With rSCAN, we obtain for rutile (titanium dioxide) an average volume per atom of 10.4 Å^3/atom. When TiO2 (P42/mnm) is measured, the volume is 10.41 Å³/atom (diffraction). With PBE, we obtain for TaNbC in No. 156 (-3% biaxial strain in the (11-20) plane) an average volume per atom of 13.5 Å^3/atom.